Calculated properties

Compound; Symmetry; System; Functional; Remark; Theoretical band gap [eV]; measured
Po3As2; R-3m; -; N12; -; 0.00; -
AsSe (arsenic monoselenide); P2₁/c, No. 14; [010] axis strained uniaxially by +2%; HSE06+D3(BJ); -; 1.86; unstrained AsSe (amorphous): optical gap 1.55 eV (298 K, photon energy where absorption coefficient is about 8 cm-1, optical transmission)
Hf2S3Se; Pm; -; revPBE0; -; 2.25; -
BaTi₂O₅ (BT2); Pnma, No. 62; +1.5% (100) biaxial strain; r²SCAN; -; 3.20; BaTi2O5 (C2): optical gap 3.4 eV (roughly, at an unstated temperature, from the optical absorption edge, on a single crystal)
Ni₃Co; P6₃/mmc, No. 194; -1.2% (0001) biaxial strain; HISS; -; 0.00; -
ZrTaSTe3; P3m1; -1.5% biaxial strain in the (0001) plane; HSE06+D3(BJ); -; 0.00; -
C18H14O2Se2; P-1; -; HSE06+D3(BJ); -; 1.16; -
AgCu; R3̄m, No. 166; -; HSE06; -; 0.00; -
CO2; Pbcn; -0.75% biaxial strain in the (100) plane; r²SCAN0; -; 9.48; -
Rb₂PbHfSe₄; P1, No. 1; -; B3PW91; -; 1.96; -
MgCdS₂; P4/mmm, No. 123; external pressure of 6 GPa; r²SCAN0; -; 2.25; -
C₁₈H₈N₄O₂; C2/m, No. 12; external pressure of 4 GPa; HSE06+D3; -; 2.53; -
Zr2Fe2In; P4/mbm; -; r²SCAN; -; 0.00; -
Nb3Pt2; I4/mmm; -; AM05; -; 0.00; -
Pb₄CdSnS₆; P2/m, No. 10; -; HSE06; -; 0.38; -
Zr₃Nb₃N₄O₆; Amm2, No. 38; -; vdW-DF-C09; -; 0.00; -
Sr₂Zr₃O₈; C2/m, No. 12; external pressure of 12 GPa; LDA; -; 3.89; -
LuHOSe; P2₁/m, No. 11; -; HSE12s; -; 3.20; -
CsCN (caesium cyanide); Pmmn, No. 59; -; DD-r²SCANH; -; 9.18; -
ScInBr6; Fm-3m; -; PBEsol+SOC; -; 0.75; -
Ag₈Li; P3̄m1, No. 164; in the Ag₈Cu lattice; LDA; -; 0.00; -
WTi; Cmm2, No. 35; -; PBEsol; -; 0.00; -
MgZnTe₂; Pmn2₁, No. 31; under uniaxial strain of +3% in the [100] direction, other dimensions fixed; DD-RSH-CAM; -; 2.67; -
La₂Ni₃MnSn₄; P4̄m2, No. 115; -; PBEsol+DMFT; not the ground state; 0.00; -